Simulation summary

With PBE0@PBE, we obtain for monoclinic Ge4SSe2Te [Pm] ((001) biaxial strain, ε_∥ = -1.5%, ε_⊥ = 0) a theoretical minimum direct energy gap of 1.810 eV. Calculations on orthorhombic Bi3K4 [Cmcm] with DFT (PBE) yield a volume per atom of 44.5 Å³/atom. With LAK, we obtain for Ag3Se2 [P-421m] (on the lattice of Cu3Se2) a theoretical bandgap energy of 0.00 eV. Calculations on ZrTiS4 [I-4m2] (+2% biaxial strain in the (110) plane) with DFT (PBEsol) yield a strain energy of 3.381 meV atom⁻¹ and an avg. in-plane stress (+ = tension) of 1.373 GPa. With DFT (PBEsol), we obtain for orthorhombic C4ErHf [Pmmm] a volume per atom of 10.0 Å³/atom. Calculations on 3R-moly disulfide [R3m] (-1% equibiaxial strain in (0001)) with PBE+D3(BJ) yield a lowest optical phonon frequency at Γ (imaginary shown as negative) of 288.6 cm^-1 and an ε_∞ (isotropic average) of 12.89. Experimentally, unstrained MoS2 (2H, P63/mmc) has an electronic permittivity of 15.2 (in the basal plane, infrared reflectivity). With DFT-LDA, we obtain for WCoGe [P-62m] (remark: doubtful: it includes the strain energy of another functional's geometry) a ΔH_f of -0.02 eV/atom. Calculations on HfZrTi2Si8 [Cm] (+0.5% biaxial strain in the (001) plane) with PET-OMAD-S (machine-learned potential) yield a strain energy of 0.642 meV atom⁻¹ and an avg. in-plane stress (+ = tension) of 1.395 GPa. Calculations on monoclinic GeNi2Pd2Si3 [Pm] (+2% equibiaxial strain in (001)) with DFT (PBEsol) yield a d_max from Ni to its first coordination shell of 2.905 Å and a lattice strain perpendicular to the (001) planes of -2.340 %. With vdW-DF-cx, we obtain for rhombohedral Ag2Cu3NiSn2 [R3m] (at 3 GPa) an electronic DOS in a window of about ±0.2 eV centered on the Fermi energy of 0.326 states/eV per atom. Calculations on NaLaZr2O6 [Imm2] (+1.2% biaxial strain in the (001) plane) with HSE06@PBE yield a theoretical minimum direct energy gap of 5.830 eV. Calculations on tetragonal copper(I) gallium oxide (CuGaO2) [P4/mmm] with MACE-MPA-0 (machine-learned potential) yield a ΔH_f of -0.95 eV/atom. With PBE0, we obtain for monoclinic zinc germanium dinitride (ZnGeN2) [P2_1/c] a theoretical minimum direct energy gap of 3.456 eV. As measured, ZnGeN2 (Pna21) has a band gap of 3.2 eV. With PBE+U, we obtain for rhombohedral AuO6Sr3V [R-3c] a volume per atom of 14.5 Å³/atom. Calculations on hexagonal AlC2Ta3 [P6_3/mmc] (+2% equibiaxial strain in (0001)) with PET-OMAD-S (machine-learned potential) yield a volume per atom of 13.4 Å³/atom. Experimentally, unstrained AlC2Ta3 (P63/mmc) has a volume of 13.18 Å³/atom (293 K, diffraction). With DFT (r2SCAN), we obtain for rhombohedral CdCs4F12Ni3 [R-3m] (+1.2% equibiaxial strain in (0001)) a lattice parameter a of 6.279 Å, a lattice parameter c of 29.70 Å, a mass density of 5.148 g/cc, a ⟨d_NN⟩ of 2.243 Å, a shortest bond length from Cd to its first coordination sphere of 2.266 Å and a d_max from Cd to its first coordination shell of 2.266 Å. When unstrained CdCs4F12Ni3 (R-3m) is measured, a = 6.21, c = 30 Å (diffraction). Calculations on trigonal Se7TeW4 [P3m1] (-1.2% equibiaxial strain in (0001)) with PET-MAD-S 1.6+D3(BJ) (machine-learned potential) yield a volume per atom of 20.9 Å³/atom. With DFT (r2SCAN), we obtain for cubic MgO8Sc4Zn [F-43m] (uniaxial strain ∥ [001]: +2.4%, transverse dimensions constant) a directionally averaged hole effective mass (harmonic mean) of 1.227 m_e, a strain energy of 4.750 meV atom⁻¹ and a tension-positive uniaxial stress of 5.653 GPa. Calculations on tetragonal MnNd2O4 [I4/mmm] with DFT (r2SCAN) (remark: doubtful) yield an electronic DOS in a window of about ±0.2 eV centered on the Fermi energy of 1.491 states/eV per atom and a spin polarization near E_F of 72.01 %. Calculations on hexagonal diamond elemental silicon with DFT (PBEsol) yield a polycrystalline longitudinal elastic wave velocity v_l of 8.664 km/s, a S-wave velocity of the polycrystalline material of 5.101 km/s and a Debye temperature from elastic wave velocities of 619.5 K. When Si (Fd-3m) is measured, the longitudinal speed of sound is 9.2 km/s and the transverse speed of sound is 5.35 km/s (298 K, isotropic average from elastic moduli). When Si (cubic, Fd-3m) is measured, the Debye temperature is 645 K (single crystal). With PBE+U, we obtain for monoclinic Cs2F2O3V2 [C2/m] a lattice parameter a of 12.38 Å, a unit-cell parameter b of 8.976 Å, a lattice parameter c of 7.101 Å and a ∠(a, c) of the conventional cell of 91.90 degrees. Calculations on monoclinic B5GaP6 [Cm] with DFT (PBE) yield a ΔH_f of -0.28 eV/atom. Calculations on trigonal Al2AsP [P3m1] with PET-MAD-S 1.6 (machine-learned potential) yield a volume per atom of 21.7 Å³/atom. With PET-MAD-S 1.6+D3(BJ) (machine-learned potential), we obtain for monoclinic S3Sb4Se3 [P2_1/m] (-0.5% equibiaxial strain in (001)) a volume per atom of 26.1 Å³/atom. With DFT (PBE), we obtain for orthorhombic BCo2Pd [Pnma] an electronic DOS in a window of about ±0.4 eV centered on the Fermi energy of 0.949 states/eV per atom, a spin polarization near E_F of -57.67 % and a maximum atom-resolved spin moment of 1.253 μB. With mBJ, we obtain for TiO2-II [Pbcn] a theoretical minimum direct energy gap of 3.394 eV. Experimentally, TiO2 (anatase, I41/amd) has a smallest direct gap of 3.98 eV (experiment quoted from earlier work). Calculations on tetragonal AlGaN3Sc [I4mm] (-2% equibiaxial strain in (001)) with CHGNet 0.3.0+D3(BJ) (machine-learned potential) yield a strain energy of 6.139 meV atom⁻¹ and an avg. in-plane stress (+ = tension) of -5.530 GPa. Calculations on monoclinic Cd2S8SeTeZn8 [Pm] (+0.75% uniaxial deformation along [100]) with HSE06@PBE yield a theoretical minimum direct energy gap of 1.517 eV. Calculations on orthorhombic HfO8TiZr2 [C222] with DFT (PBEsol) yield a volume per atom of 13.4 Å³/atom. Calculations on hexagonal trilithium bismuthide (Li3Bi) [P6_3/mmc] with MACE-MPA-0 (machine-learned potential) (remark: without LO-TO splitting) yield a highest-frequency Γ mode without LO–TO splitting of 368 cm^-1. Calculations on trigonal Si3Sn [P3m1] (+2.4% uniaxial deformation along [1-100]) with GFN1-xTB (tight binding) (remark: without LO-TO splitting) yield a highest-frequency Γ mode without LO–TO splitting of 445 cm^-1. With DFT (PBEsol), we obtain for rhombohedral GeS3Sr [R3m] a ΔH_f of -0.65 eV/atom.